Calculated properties

Calculations on RbFeMo2O8 (P-3m1) with PET-OMat-S (machine-learned potential) yield an atomic volume of 18.0 Å^3/atom.
With PET-OMat-S (machine-learned potential), we obtain for CdZn3S3Te (Cm) an atomic volume of 23.9 Å^3/atom.
With PET-OMat-S (machine-learned potential), we obtain for C15 ZrV2 an atomic volume of 16.5 Å^3/atom. Measurements on ZrV2 (Fd-3m) find a volume of 17.15 Å³/atom (diffraction).
With GGA-PBEsol, we obtain for KNaAg4S3 (Cm) an atomic volume of 21.0 Å^3/atom.
Calculations on Cs4SnPb3I12 (I4/m) with GGA-PBE yield an atomic volume of 50.3 Å^3/atom.
With r2SCAN+D3(BJ), we obtain for LaBr2Cl (Pm) an atomic volume of 29.4 Å^3/atom.
With GGA-PBEsol, we obtain for InGaZnO4 (R3m) an atomic volume of 11.6 Å^3/atom.
Calculations on MgZnGe4O10 (Amm2) with rigid-ion Morse (force field) yield an atomic volume of 10.7 Å^3/atom.
Calculations on Ti2HgSn (Pmmm) with GGA-PBEsol yield an atomic volume of 18.2 Å^3/atom.
With MACE-MPA-0 (machine-learned potential), we obtain for ordered Al0.25In0.75P (P-43m) an atomic volume of 25.0 Å^3/atom.
With GGA-PBEsol, we obtain for Si2Ge (Pm) an atomic volume of 19.8 Å^3/atom.
With GGA-PBE, we obtain for WNb (Cmmm) an atomic volume of 16.9 Å^3/atom.